DFT results

[r²SCAN] magnesium orthogermanate (Mg₂GeO₄) (P3̄m1, trigonal), on the lattice of Mg2SiO4 (remark: without LO-TO splitting): highest optical phonon frequency at Γ = 869 cm⁻¹ [observed: unstrained Mg2GeO4 (Fd-3m): highest zone-centre phonon 777 cm⁻¹ (powder, Raman)]
[SevenNet-l3i5 (machine-learned potential)] cesium palladium selenide (Cs₂Pd₃Se₄) (Fmmm, orthorhombic) (remark: without LO-TO splitting): highest optical phonon frequency at Γ = 211 cm⁻¹
[GGA-PBEsol] Li2Be2PAs (P4mm) (remark: without LO-TO splitting): highest optical phonon frequency at Γ = 594 cm⁻¹
[r²SCAN] TaMn₃Ge₂C₂ (P3m1, trigonal) (remark: without LO-TO splitting): highest optical phonon frequency at Γ = 613 cm⁻¹
[GGA-PBEsol] ZrSi3C4 (Amm2) (remark: without LO-TO splitting): highest optical phonon frequency at Γ = 826 cm⁻¹
[r²SCAN] AlB₂N₃ (Imm2, orthorhombic), at 8 GPa (remark: without LO-TO splitting): highest optical phonon frequency at Γ = 981 cm⁻¹
[GGA-PBEsol] MgZn5S4Se2 (P3m1), +2% biaxial strain in the (0001) plane (remark: without LO-TO splitting): highest optical phonon frequency at Γ = 378 cm⁻¹
[GGA-PBEsol] LaYInGa intermetallic (P4mm, tetragonal) (remark: without LO-TO splitting): highest optical phonon frequency at Γ = 147 cm⁻¹
[GGA-PBEsol] Ti2Bi (I4/mmm), +2% biaxial strain in the (100) plane (remark: without LO-TO splitting): highest optical phonon frequency at Γ = 281 cm⁻¹
[r²SCAN] cubic Heusler Mn₃Ga (remark: not the ground state; doubtful; without LO-TO splitting): highest optical phonon frequency at Γ = 264 cm⁻¹
[r2SCAN+D4] Cs3KLi2P2 (Pm) (remark: without LO-TO splitting): highest optical phonon frequency at Γ = 518 cm⁻¹
[GGA-PBEsol] Ti₂NbZn₃ intermetallic (P4/mmm, tetragonal) (remark: without LO-TO splitting): highest optical phonon frequency at Γ = 257 cm⁻¹